First-principles data

Ni5Ge3 (C2/c) was studied in revTPSS, where its calculated bandgap energy equals 0.0 eV.
Within DFT-r2SCAN, Rb3TcN3 (P21/c) is found to have a magnetic moment per atom of 0.0 Bohr magnetons per atom.
The (100) surface of Sr5Bi3O12 (P-1) was studied in DFT-r2SCAN, where its surface energy γ equals 0.9 J m-2.
Within r²SCAN+rVV10, neutral V_{Sn} in ordered SnTe0.25S0.75 (Pm) (μ_Sn at the Sn-rich limit) is found to have a formation energy E_f of 0.8 eV.
Within DFT-r2SCAN, Tl2Nb3Se6 (P-62m) is found to have a density of 7.12 g/cm3, an energy relative to competing phases of -20 meV/atom, a cohesive energy (E_coh) of 4.45 eV per atom and a DOS(E_F) of 0.34 per eV per atom.
Within DFT-r2SCAN, the (1 1 0) surface of Pr3Si2 (P4/mbm) is found to have a surface energy γ of 1.1 J m-2.
WFeB (Pnma) was studied in DFT-r2SCAN, where its density equals 13.25 g/cm3, its energy relative to competing phases equals 14 meV/atom, its cohesive energy (E_coh) equals 6.58 eV per atom and its DOS(E_F) equals 0.57 per eV per atom.
Gd2NCl2 (P-3m1) was studied in r²SCAN+rVV10, where its bulk modulus B equals 43 GPa.
CaNi3ZnAl (P-62m) (temperature: 800) was studied in PET-MAD, by classical dynamics, where its linear thermal expansivity α averaged over 300–800 K in MD with a foundation potential equals 15.1 10⁻⁶/K.
Within r²SCAN+U, ordered Ba1.75Ca0.25NbVO6 (Cm) is found to have a bulk modulus B of 162 GPa.
Al7C3N3 (P63mc) was studied in DFT-r2SCAN, where its average volume per atom equals 11 Å^3/atom. When it is measured, the volume is 10.99 Å³/atom (diffraction).
Within the study of a defect (r²SCAN, against HSE06's band edges), Cd_{In} in bixbyite indium sesquioxide is found to have an E_f(defect) at E_F = (E_V + E_C)/2 for the most favorable chemical potentials of 1.73 eV.